r2SCAN gives Ta3W2Ru in P3m1 a ρ_calc of 17.06 g/cm³, a mean NN distance of 2.727 Å, a unit cell dimension a of 4.550 Å, a c lattice constant of 5.493 Å and an average Ru-site bond length (8 nearest neighbors) of 2.771 Å. r2SCAN gives CaCu2GaGe (calcium copper gallium germanide) in No. 107 a ρ_calc of 5.909 g/cm³, a mean NN distance of 2.578 Å, a unit cell dimension a of 4.169 Å, a c lattice constant of 10.01 Å and an average Cu-site bond length (4 nearest neighbors) of 2.428 Å. r2SCAN predicts that the Ba-Rh-Zn compound BaRhZn2 in No. 160 has a ρ_calc of 6.524 g/cm³, a mean NN distance of 2.708 Å, a unit cell dimension a of 4.393 Å and an average Zn-site bond length (6 nearest neighbors) of 2.589 Å. r2SCAN predicts that rock-salt MgSe in Fm-3m (-1.2% uniaxial strain along [001]) has a ρ_calc of 4.233 g/cm³, a mean NN distance of 2.699 Å, a smallest first-neighbour distance of magnesium of 2.699 Å, a longest Mg bond length in the first coordination shell of 2.740 Å and an average transverse strain of 0.285 %. Experimentally, unstrained MgSe (rock salt, Fm-3m) has a density of 4.2 g/cm³. r2SCAN predicts that CaIr2SiSn in No. 107 has a ρ_calc of 9.969 g/cm³, a mean NN distance of 2.578 Å, a unit cell dimension a of 4.198 Å, a c lattice constant of 10.80 Å and an average Sn-site bond length (5 nearest neighbors) of 2.657 Å. r2SCAN predicts that Ga3BN2P2 in No. 115 has a ρ_calc of 4.786 g/cm³, a mean NN distance of 1.994 Å, a unit cell dimension a of 3.358 Å, a c lattice constant of 9.535 Å and a d_avg (Ga site to first-shell neighbours) of 1.990 Å. r2SCAN predicts that Ga2NSb in No. 8 has a ρ_calc of 5.730 g/cm³, a mean NN distance of 2.136 Å, a unit cell dimension a of 10.93 Å, a lattice parameter b of 3.198 Å, a c lattice constant of 9.209 Å and a β (conventional cell) of 97.77 deg. r2SCAN gives VRuGe in P-6m2 a ρ_calc of 8.909 g/cm³, a mean NN distance of 2.529 Å, a unit cell dimension a of 4.164 Å, a c lattice constant of 2.788 Å and an average V-site bond length (14 nearest neighbors) of 2.780 Å. HSE06 gives Ba2MgH6 (barium magnesium hydride) in No. 164 a ρ_calc of 4.028 g/cm³, a mean NN distance of 2.138 Å, a unit cell dimension a of 5.676 Å, a c lattice constant of 4.507 Å and an average Ba-site bond length (12 nearest neighbors) of 2.801 Å. In experiments on Ba2MgH6 (P-3m1), a = 5.726, c = 4.515 Å (powder, diffraction). PBEsol predicts that Li2O in Pnma has a ρ_calc of 2.171 g/cm³, a mean NN distance of 1.946 Å, a unit cell dimension a of 5.065 Å, a lattice parameter b of 3.093 Å, a c lattice constant of 5.835 Å and a closest interatomic contact involving lithium of 1.943 Å. In the lab, Li2O (Fm-3m) shows a density of 2013 kg/m³ (298 K). r2SCAN gives the Zr-Cu-Ga-Al compound ZrCuGaAl in No. 47 a ρ_calc of 6.497 g/cm³, a mean NN distance of 2.805 Å, a unit cell dimension a of 3.967 Å, a lattice parameter b of 3.968 Å, a c lattice constant of 4.083 Å and an average Zr-site bond length (12 nearest neighbors) of 2.833 Å. r2SCAN gives Al3N2As in No. 119 a ρ_calc of 3.724 g/cm³, a mean NN distance of 2.020 Å, a unit cell dimension a of 3.433 Å, a c lattice constant of 13.91 Å and an average As-site bond length (4 nearest neighbors) of 2.337 Å. r2SCAN predicts that IrRuGe (iridium ruthenium germanide) in No. 189 has a ρ_calc of 13.90 g/cm³, a mean NN distance of 2.431 Å, a unit cell dimension a of 6.270 Å, a c lattice constant of 3.850 Å and an average Ru-site bond length (11 nearest neighbors) of 2.804 Å. r2SCAN predicts that Mg2SiO4 in Fd-3m (-3.6% biaxial strain in the (001) plane) has a ρ_calc of 3.745 g/cm³, a mean NN distance of 1.745 Å, a smallest first-neighbour distance of magnesium of 1.991 Å, a longest Mg bond length in the first coordination shell of 2.098 Å and a strain along the (001) plane normal of 2.506 %. In the lab, unstrained Mg2SiO4 (ringwoodite (γ, spinel), Fd-3m) shows a density of 3.55 g/cm³. r2SCAN gives the Zr-Ti-Mo-Pd compound ZrTiMoPd in No. 216 a ρ_calc of 8.401 g/cm³, a mean NN distance of 2.799 Å, a unit cell dimension a of 6.463 Å and an average Pd-site bond length (8 nearest neighbors) of 2.799 Å. PBEsol gives NaTiSe2 in I-4m2 a ρ_calc of 4.027 g/cm³, a mean NN distance of 2.628 Å, a unit cell dimension a of 3.782 Å, a c lattice constant of 13.20 Å and an average Ti-site bond length (4 nearest neighbors) of 2.437 Å. PBEsol gives CsLaO2 in P63/mmc a ρ_calc of 6.154 g/cm³, a mean NN distance of 2.613 Å, a unit cell dimension a of 3.736 Å, a c lattice constant of 13.56 Å and an average La-site bond length (6 nearest neighbors) of 2.451 Å. PBEsol predicts that Hf2MoCN2 in No. 44 has a ρ_calc of 12.21 g/cm³, a mean NN distance of 2.188 Å, a unit cell dimension a of 3.152 Å, a lattice parameter b of 4.468 Å, a c lattice constant of 9.518 Å and an average Mo-site bond length (6 nearest neighbors) of 2.250 Å. PBEsol gives TaNb2As5 (tantalum niobium arsenide) in No. 36 a ρ_calc of 8.329 g/cm³, a mean NN distance of 2.550 Å, a unit cell dimension a of 5.059 Å, a lattice parameter b of 11.08 Å, a c lattice constant of 10.55 Å and a d_avg (As site to first-shell neighbours) of 2.605 Å. r2SCAN gives ordered HfSi0.5Ge0.5 in No. 31 a ρ_calc of 10.85 g/cm³, a mean NN distance of 2.621 Å, a unit cell dimension a of 3.830 Å, a lattice parameter b of 6.930 Å, a c lattice constant of 5.279 Å and a mean nearest-neighbour (NN) distance of silicon for a coordination number of 9 of 2.720 Å. r2SCAN gives the Sc-Cu-Au-In compound Sc6CuAuIn4 in No. 139 a ρ_calc of 6.515 g/cm³, a mean NN distance of 2.982 Å, a unit cell dimension a of 4.717 Å, a c lattice constant of 22.67 Å, a mean nearest-neighbour (NN) distance of gold for a coordination number of 8 of 2.868 Å and a mean nearest-neighbour (NN) distance of copper for a coordination number of 8 of 2.868 Å. r2SCAN gives ordered Ti0.5Zr0.5Mo2 in No. 216 a ρ_calc of 8.262 g/cm³, a mean NN distance of 2.799 Å, a unit cell dimension a of 7.491 Å and an average Ti-site bond length (16 nearest neighbors) of 3.140 Å. r2SCAN predicts that the Ta-Hf-W compound Ta2HfW5 in No. 115 has a ρ_calc of 18.00 g/cm³, a mean NN distance of 2.780 Å, a unit cell dimension a of 4.548 Å, a c lattice constant of 6.509 Å and an average Hf-site bond length (8 nearest neighbors) of 2.826 Å. r2SCAN predicts that CsRbNa2ZrTiO6 in Amm2 has a ρ_calc of 4.230 g/cm³, a mean NN distance of 2.149 Å, a unit cell dimension a of 5.748 Å, a lattice parameter b of 6.013 Å, a c lattice constant of 11.34 Å and a mean nearest-neighbour (NN) distance of titanium for a coordination number of 5 of 1.933 Å. r2SCAN gives MgCd2Te3 (magnesium cadmium telluride) in No. 164 a ρ_calc of 6.334 g/cm³, a mean NN distance of 3.013 Å, a unit cell dimension a of 4.273 Å, a c lattice constant of 10.47 Å and an average Te-site bond length (6 nearest neighbors) of 3.023 Å. r2SCAN predicts that Sr3La3P3Te2Se in No. 8 has a ρ_calc of 4.859 g/cm³, a mean NN distance of 3.066 Å, a unit cell dimension a of 7.692 Å, a lattice parameter b of 13.32 Å, a c lattice constant of 7.816 Å and a β (conventional cell) of 109.1 deg. r2SCAN gives Ag2CdPbTe4 in I-42m a ρ_calc of 6.234 g/cm³, a mean NN distance of 2.801 Å, a unit cell dimension a of 6.540 Å, a c lattice constant of 13.03 Å and an average Cd-site bond length (4 nearest neighbors) of 2.855 Å. HSE06 predicts that Rb2BrI in R-3m has a ρ_calc of 3.346 g/cm³, a mean NN distance of 3.568 Å, a unit cell dimension a of 5.090 Å, a c lattice constant of 25.06 Å and an average Rb-site bond length (6 nearest neighbors) of 3.607 Å. HSE06 predicts that Y3Sc2Ga2N7 in I4/mmm has a ρ_calc of 5.671 g/cm³, a mean NN distance of 2.163 Å, a unit cell dimension a of 3.311 Å, a c lattice constant of 31.75 Å and an average Ga-site bond length (6 nearest neighbors) of 2.278 Å. r2SCAN gives the Ti-Ru compound Ti3Ru in No. 123 a ρ_calc of 6.439 g/cm³, a mean NN distance of 2.693 Å, a unit cell dimension a of 3.061 Å, a c lattice constant of 6.736 Å and a closest interatomic contact involving ruthenium of 2.641 Å. r2SCAN predicts that the V-Cu-Zn compound V4CuZn in No. 123 has a ρ_calc of 7.088 g/cm³, a mean NN distance of 2.507 Å, a unit cell dimension a of 2.507 Å, a c lattice constant of 12.40 Å and an average Cu-site bond length (12 nearest neighbors) of 2.611 Å. r2SCAN gives AgInSTe in I212121 a ρ_calc of 5.483 g/cm³, a mean NN distance of 2.600 Å, a unit cell dimension a of 6.080 Å, a lattice parameter b of 6.330 Å, a c lattice constant of 12.04 Å and an average In-site bond length (4 nearest neighbors) of 2.649 Å.